Simulation summary

1. Ti4Fe5Ga (space group P4/mmm): PET-OMat-S (machine-learned potential) Hill-averaged shear modulus G<sub>H</sub> 95.41 GPa, VRH Young's modulus 242.3 GPa, c<sub>11</sub> 330.2 GPa, c<sub>12</sub> 99.03 GPa, c<sub>13</sub> 94.30 GPa, c<sub>33</sub> 344.2 GPa
2. CsClF<sub>6</sub> (space group R-3): PBEsol Hill-averaged shear modulus G<sub>H</sub> 4.99 GPa, VRH Young's modulus 12.87 GPa, c<sub>11</sub> 17.57 GPa, c<sub>12</sub> 5.21 GPa, c<sub>13</sub> 4.74 GPa
3. RbGaSbH (space group P3m1): PET-OMAD-S (machine-learned potential) Hill-averaged shear modulus G<sub>H</sub> 15.77 GPa, VRH Young's modulus 39.51 GPa, c<sub>11</sub> 64.94 GPa, c<sub>12</sub> 19.99 GPa, c<sub>13</sub> 14.52 GPa, c<sub>33</sub> 30.31 GPa
4. MgZr<sub>2</sub>Sn (space group I4/mmm): MACE-MPA-0 (machine-learned potential) Hill-averaged shear modulus G<sub>H</sub> 44.12 GPa, VRH Young's modulus 114.8 GPa, c<sub>11</sub> 131.2 GPa, c<sub>12</sub> 88.01 GPa, c<sub>13</sub> 74.37 GPa, c<sub>33</sub> 131.0 GPa
5. ordered PbS<sub>0.2</sub>Te<sub>0.8</sub> (space group Immm): GFN1-xTB (tight binding) Hill-averaged shear modulus G<sub>H</sub> 46.67 GPa, VRH Young's modulus 120.7 GPa, highest phonon frequency at q = 0 for the cell used in the calculation 249.4 1/cm, VRH Poisson's ratio 0.293, polycrystalline longitudinal sound velocity 4.170 km s⁻¹, transverse elastic wave velocity in the polycrystal 2.257 km s⁻¹
6. SrTl2O2 (space group R-3m): MACE-MPA-0+D3(BJ) (machine-learned potential) Hill-averaged shear modulus G<sub>H</sub> 9.76 GPa, VRH Young's modulus 25.67 GPa, c<sub>11</sub> 78.20 GPa, c<sub>12</sub> 31.43 GPa, c<sub>13</sub> 11.31 GPa, c<sub>33</sub> 15.58 GPa
7. BaInSb (space group Pnma): PBEsol Hill-averaged shear modulus G<sub>H</sub> 15.15 GPa, VRH Young's modulus 38.94 GPa, VRH Poisson's ratio 0.285, polycrystalline longitudinal sound velocity 2.932 km s⁻¹, transverse elastic wave velocity in the polycrystal 1.607 km s⁻¹, Debye temperature from elastic constants 162.7 K
8. YAuSi (space group P-62m): PET-OMat-S (machine-learned potential) Hill-averaged shear modulus G<sub>H</sub> 42.03 GPa, VRH Young's modulus 110.2 GPa, c<sub>11</sub> 141.8 GPa, c<sub>12</sub> 61.18 GPa, c<sub>13</sub> 81.99 GPa, c<sub>33</sub> 145.6 GPa
9. Cs<sub>2</sub>SrMgBr<sub>6</sub> (space group Fm-3m): PBEsol Hill-averaged shear modulus G<sub>H</sub> 11.08 GPa, VRH Young's modulus 28.69 GPa, c<sub>11</sub> 47.65 GPa, c<sub>12</sub> 11.06 GPa
10. InSeF (space group C2/m): PET-MAD-S 1.6+D3(BJ) (machine-learned potential) Hill-averaged shear modulus G<sub>H</sub> 12.31 GPa, VRH Young's modulus 32.25 GPa, VRH Poisson's ratio 0.310
11. TaW<sub>2</sub>MoP<sub>4</sub> (space group P-6m2): SevenNet-l3i5 (machine-learned potential) Hill-averaged shear modulus G<sub>H</sub> 93.89 GPa, VRH Young's modulus 248.6 GPa, c<sub>11</sub> 300.4 GPa, c<sub>12</sub> 170.2 GPa, c<sub>13</sub> 194.1 GPa, c<sub>33</sub> 451.0 GPa
12. BaGaAl (space group P4/nmm): MACE-MPA-0 (machine-learned potential) Hill-averaged shear modulus G<sub>H</sub> 18.68 GPa, VRH Young's modulus 45.00 GPa, c<sub>11</sub> 60.13 GPa, c<sub>12</sub> 14.68 GPa, c<sub>13</sub> 15.46 GPa, c<sub>33</sub> 29.38 GPa
13. ordered La<sub>2</sub>YSb<sub>1.5</sub>P<sub>0.5</sub> (space group Amm2): PET-OMAD-S (machine-learned potential) Hill-averaged shear modulus G<sub>H</sub> 28.26 GPa, VRH Young's modulus 72.90 GPa, highest phonon frequency at q = 0 for the cell used in the calculation 215.8 1/cm, enthalpy of mixing ΔH<sub>mix</sub> from the P4/mbm end members La<sub>2</sub>YSb<sub>2</sub> and La<sub>2</sub>YP<sub>2</sub> 9.890 meV per atom, VRH Poisson's ratio 0.290, polycrystalline longitudinal sound velocity 3.844 km s⁻¹
14. BaSrPbF<sub>6</sub> (space group Imm2): PET-MAD-S 1.6 (machine-learned potential) Hill-averaged shear modulus G<sub>H</sub> 27.09 GPa, VRH Young's modulus 71.90 GPa, highest phonon frequency at q = 0 for the cell used in the calculation 320.0 1/cm, enthalpy of mixing ΔH<sub>mix</sub> from the Immm end members Ba<sub>2</sub>PbF<sub>6</sub> and Sr<sub>2</sub>PbF<sub>6</sub> 6.258 meV per atom, VRH Poisson's ratio 0.327, polycrystalline longitudinal sound velocity 4.313 km s⁻¹
15. Sc<sub>4</sub>ZrNi<sub>5</sub> (space group P4/mmm): MACE-MPA-0 (machine-learned potential) Hill-averaged shear modulus G<sub>H</sub> 42.62 GPa, VRH Young's modulus 113.0 GPa, c<sub>11</sub> 170.8 GPa, c<sub>12</sub> 71.85 GPa, c<sub>13</sub> 77.28 GPa, c<sub>33</sub> 179.3 GPa
16. YAlO3 (space group Pnma): PBEsol Hill-averaged shear modulus G<sub>H</sub> 118.3 GPa, VRH Young's modulus 297.1 GPa, VRH Poisson's ratio 0.256, polycrystalline longitudinal sound velocity 8.195 km s⁻¹, transverse elastic wave velocity in the polycrystal 4.692 km s⁻¹, Debye temperature from elastic constants 717.2 K; vs measured: longitudinal speed of sound 8.13 km/s (at room temperature, from the elastic moduli and density), transverse speed of sound 4.57 km/s (perovskite structure, polycrystal)
17. Ru<sub>2</sub>P<sub>3</sub>N (space group Pm): MACE-MPA-0 (machine-learned potential) Hill-averaged shear modulus G<sub>H</sub> 68.08 GPa, VRH Young's modulus 177.0 GPa, highest phonon frequency at q = 0 for the cell used in the calculation 348.1 1/cm, enthalpy of mixing ΔH<sub>mix</sub> from the Pnnm end members RuN<sub>2</sub> and RuP<sub>2</sub> 141.9 meV per atom, VRH Poisson's ratio 0.300, polycrystalline longitudinal sound velocity 6.090 km s⁻¹
18. WRu<sub>3</sub>Si<sub>2</sub> (space group P4/mmm): PET-OMat-S (machine-learned potential) Hill-averaged shear modulus G<sub>H</sub> 124.7 GPa, VRH Young's modulus 323.3 GPa, c<sub>11</sub> 483.9 GPa, c<sub>12</sub> 124.2 GPa, c<sub>13</sub> 186.0 GPa, c<sub>33</sub> 421.3 GPa
19. Mg<sub>3</sub>La<sub>3</sub>PdAu<sub>2</sub> (space group P-62m): MACE-MPA-0 (machine-learned potential) Hill-averaged shear modulus G<sub>H</sub> 21.16 GPa, VRH Young's modulus 56.71 GPa, c<sub>11</sub> 82.62 GPa, c<sub>12</sub> 35.93 GPa, c<sub>13</sub> 55.36 GPa, c<sub>33</sub> 75.37 GPa
20. La<sub>2</sub>PbGe<sub>2</sub> (space group P4/mbm): PET-MAD-S 1.6 (machine-learned potential) Hill-averaged shear modulus G<sub>H</sub> 28.59 GPa, VRH Young's modulus 73.01 GPa, c<sub>11</sub> 80.26 GPa, c<sub>12</sub> 41.59 GPa, c<sub>13</sub> 35.53 GPa, c<sub>33</sub> 107.9 GPa
21. Ca4ZrPd5 (space group P4/mmm): PET-MAD-S 1.6 (machine-learned potential) Hill-averaged shear modulus G<sub>H</sub> 26.37 GPa, VRH Young's modulus 70.15 GPa, c<sub>11</sub> 103.1 GPa, c<sub>12</sub> 62.96 GPa, c<sub>13</sub> 46.88 GPa, c<sub>33</sub> 101.8 GPa
22. Rb<sub>2</sub>GeF<sub>6</sub> (space group P-3m1): r2SCAN+D3(BJ) Hill-averaged shear modulus G<sub>H</sub> 17.94 GPa, VRH Young's modulus 45.82 GPa, c<sub>11</sub> 65.33 GPa, c<sub>12</sub> 25.35 GPa, c<sub>13</sub> 19.96 GPa, c<sub>33</sub> 50.39 GPa
23. ordered Sn<sub>0.5</sub>Si<sub>0.4</sub>Ge<sub>0.1</sub> (space group Cm): SevenNet-0 (machine-learned potential) Hill-averaged shear modulus G<sub>H</sub> 15.83 GPa, VRH Young's modulus 43.22 GPa, highest phonon frequency at q = 0 for the cell used in the calculation 448.4 1/cm, enthalpy of mixing ΔH<sub>mix</sub> from the Cm end members SnGe and SnSi 6.054 meV per atom, VRH Poisson's ratio 0.365, empirically estimated Vickers hardness 2.390 GPa
24. ordered Ag<sub>6</sub>Si<sub>0.5</sub>Ge<sub>0.5</sub>SO<sub>8</sub> (space group I-4m2): MACE-MPA-0 (machine-learned potential) Hill-averaged shear modulus G<sub>H</sub> 20.91 GPa, VRH Young's modulus 56.83 GPa, highest phonon frequency at q = 0 for the cell used in the calculation 977.6 1/cm, enthalpy of mixing ΔH<sub>mix</sub> from the I41/amd end members Ag<sub>6</sub>SiSO<sub>8</sub> and Ag<sub>6</sub>GeSO<sub>8</sub> 0.263 meV per atom, VRH Poisson's ratio 0.359, polycrystalline longitudinal sound velocity 3.932 km s⁻¹